AlVO4 (Pnnm) by DFT-r2SCAN => calculated band gap 3.8 eV
Li2SrAs2 (C2/m) by HSEsol => calculated band gap 0.4 eV
CaSiF6 (Fm-3m) by PBE0 => calculated band gap 10.4 eV
Fr3AlCl6 (R-3c) by r2SCAN+rVV10 => calculated band gap 4.8 eV
CsAgWSe4 (I-4) by HSEsol => calculated band gap 2.1 eV
Pt2SBr2 (P6222) by DFT-PBE => calculated band gap 0.4 eV
Ca2YNbO6 (R3) by DD-r2SCANH with spin-orbit coupling => calculated band gap 6.9 eV
Pb2ZnWO6 (Cm) by DFT-HSE06 => calculated band gap 3.5 eV
ScFeGa4Al (P4/mmm) by DFT-r2SCAN => calculated band gap 0.0 eV
Cs3CuO3 (C2/m) by DFT-r2SCAN => calculated band gap 1.4 eV
Li4H(NH2)3 (C2) by DFT-HSE06 => calculated band gap 5.3 eV
LuYO2I2 (R3m) by DFT-HSE06 => calculated band gap 3.1 eV
Ra(PF6)2 (P-1) by DD-r2SCANH with spin-orbit coupling => calculated band gap 14.3 eV
ZnInGaSe4 (I-4) by HSE06 with spin-orbit coupling => calculated band gap 2.0 eV
Fe2IrTcO8 (C2) by DFT-r2SCAN => calculated band gap 0.0 eV
Si2NHCl6 (Cm) by DFT-HSE06 => calculated band gap 6.8 eV
MnGeCl4 (Fdd2) by r2SCAN+U => calculated band gap 3.3 eV
VF3 (C2/c) by DFT-r2SCAN => calculated band gap 1.0 eV
Y3Co2B2N3 (I4/mmm) by DFT-r2SCAN => calculated band gap 0.0 eV
La2Al3Br15 (R32) by DFT-HSE06 => calculated band gap 5.0 eV
Co3NiB2 (Fmm2) by DFT-r2SCAN => calculated band gap 0.0 eV
BaAuI (Pnma) by DFT-HSE06 => calculated band gap 1.6 eV
PbC2O4 (P-1) by DFT-HSE06 => calculated band gap 4.2 eV
K2Zn3SiAs4 (C222) by DD-r2SCANH with spin-orbit coupling => calculated band gap 1.1 eV
ilmenite-type ZnSiO3 by DD-r2SCANH with spin-orbit coupling => calculated band gap 7.5 eV
Li3TaO4 (C2/c) by DFT-HSE06 => calculated band gap 6.2 eV; vs measured: Li3TaO4 (alloy, Fm-3m): band gap = 4.65 eV
Cs2HgTe (Fm-3m) by DFT-HSE06 => calculated band gap 2.4 eV
Tl2ThCl6 (Fm-3m) by DFT-r2SCAN => calculated band gap 4.5 eV
KMnN2 (Pnma) by DFT-r2SCAN => calculated band gap 0.0 eV
RbClO3 (I-43m) by DFT-PBE => calculated band gap 4.8 eV
CmBO3 (Cmc2_1) by DFT-HSE06 => calculated band gap 4.3 eV
TlInSi2Se6 (P1) by DFT-HSE06 => calculated band gap 3.2 eV